Computed values

When kieserite-type FeSO$_4$·H$_2$O is calculated with MS2, the average volume per atom is 10.2 Å3/atom. In the lab, it shows a volume of 10.12 Å³/atom (298 K, diffraction).
When monoclinic nickel diphosphide (No. 15) is calculated with HSEsol, the average volume per atom is 14.2 Å3/atom. As measured, NiP2 (C2/c) has a volume of 14.59 Å³/atom (diffraction).
When RbBa$_2$P$_5$O$_{15}$ (No. 7) is calculated with vdW-DF3-opt2, the average volume per atom is 14.9 Å3/atom. When it is measured, the volume is 14.94 Å³/atom (173 K, diffraction).
When schafarzikite (FeSb$_2$O$_4$) is calculated with rVV10, the average volume per atom is 15.8 Å3/atom. Experiment gives it a volume of 15.60 Å³/atom (diffraction).
We ran vdW-DF3-opt2 on Rb$_3$Nb$_2$AsSe$_{11}$ (No. 9) and found that its average volume per atom is 28.6 Å3/atom. As measured, Rb3Nb2AsSe11 (Cc) has a volume of 29.12 Å³/atom (diffraction).
When potassium disilicate (No. 9) is calculated with HSE, the average volume per atom is 15.6 Å3/atom. As measured, K2Si2O5 (Cc) has a volume of 15.15 Å³/atom (150 K, diffraction).
We ran HSEsol on alpha-ThSi2-type lanthanum disilicide (No. 141) and found that its average volume per atom is 21.3 Å3/atom.
We ran MS2 on hcp Co (P63/mmc) and found that its average volume per atom is 10.7 Å3/atom. As measured, it has a volume of 11.07 Å³/atom (diffraction).
When delafossite cuprous chromite is calculated with GGA-PBE, the average volume per atom is 11.0 Å3/atom. As measured, CuCrO2 (R-3m) has a volume of 10.91 Å³/atom (diffraction).
When sulvanite-type copper niobium selenide is calculated with rev-vdW-DF2, the average volume per atom is 22.4 Å3/atom.
When hcp Zn (P63/mmc) is calculated with revTPSS, the average volume per atom is 13.8 Å3/atom. In experiments on it, the volume is 15.21 Å³/atom (diffraction).
We ran RPBE on Sc5Si3 (P63/mcm) and found that its average volume per atom is 20.2 Å3/atom.
When fluorapatite (calcium fluoride phosphate) is calculated with PBE+D3, the average volume per atom is 12.5 Å3/atom. In the lab, Ca5(PO4)3F (P63/m) shows a volume of 12.52 Å³/atom (diffraction).
When cubic lutetium dihydride is calculated with LDA, the average volume per atom is 9.9 Å3/atom. Measurements on LuH2 (Fm-3m) find a volume of 10.62 Å³/atom (diffraction).
We ran GGA-PBE on HoVO4 (I41/amd) and found that its average volume per atom is 13.4 Å3/atom. Experiment gives it a volume of 12.98 Å³/atom (diffraction).
When KAg$_2$SbS$_3$ (No. 2) is calculated with SCAN, the average volume per atom is 24.8 Å3/atom. In experiments on it, the volume is 24.70 Å³/atom (293 K, diffraction).
We ran revTPSS on CuAs2O4 (P42/mbc) and found that its average volume per atom is 15.3 Å3/atom. In the lab, it shows a volume of 14.65 Å³/atom (diffraction).
When alpha-arsenic tritelluride is calculated with MS2, the average volume per atom is 28.1 Å3/atom. Measurements on As2Te3 (C2/m) find a volume of 28.47 Å³/atom (diffraction).
When spinel-type potassium zinc cyanide is calculated with PBE+D3, the average volume per atom is 22.3 Å3/atom. As measured, K2Zn(CN)4 (Fd-3m) has a volume of 22.41 Å³/atom (diffraction).
We ran BLYP on roquesite (copper indium sulfide) and found that its average volume per atom is 23.3 Å3/atom. Experiment gives it a volume of 21.04 Å³/atom (diffraction).
We ran AM05 on alpha-diplatinum silicide and found that its average volume per atom is 15.2 Å3/atom. As measured, it has a volume of 15.49 Å³/atom (diffraction).
When HoAu2 (I4/mmm) is calculated with LDA, the average volume per atom is 19.3 Å3/atom. As measured, it has a volume of 20.15 Å³/atom (diffraction).
We ran PBE0 on molybdenum diiodide (No. 64) (remark: it relaxed far from the starting structure) and found that its average volume per atom is 39.5 Å3/atom. Experimentally, MoI2 (Cmce) has a volume of 34.64 Å³/atom (diffraction).
We ran r2SCAN0 on orthorhombic CaCl2 (Pnnm) and found that its average volume per atom is 28.1 Å3/atom. In experiments on it, the volume is 28.09 Å³/atom (diffraction).